Calculated properties

Q: What does r2SCAN give for MnZn4Se5 (Cm, no. 8)?
A: The bulk elastic modulus is 62 GPa.

Q: What does r2SCAN give for InPO4 (Pnma)?
A: The bulk elastic modulus is 104 GPa.
Measurements on InPO4 (Cmcm) find a bulk modulus of 97 GPa (powder, synchrotron XRD in a diamond anvil cell).

Q: What does r2SCAN give for AlRhFeHf (F-43m, no. 216)?
A: The bulk elastic modulus is 176 GPa.

Task: estimate the r2SCAN result for Al2GeO5 (Cmcm, no. 63).
Answer: bulk elastic modulus 217 GPa

Task: estimate the r2SCAN+rVV10 result for C18H20Cd2N10O12 (P-1, no. 2).
Answer: bulk elastic modulus 29 GPa

Q: What does r2SCAN give for wolframite-type NbScO4 (P2/c, no. 13)?
A: The bulk elastic modulus is 180 GPa.

Task: estimate the r2SCAN result for Ga2Au3Ag2 (C2/m, no. 12).
Answer: bulk elastic modulus 100 GPa

Task: estimate the r2SCAN result for Al2CaO4 (P2_1/c, no. 14).
Answer: bulk elastic modulus 90 GPa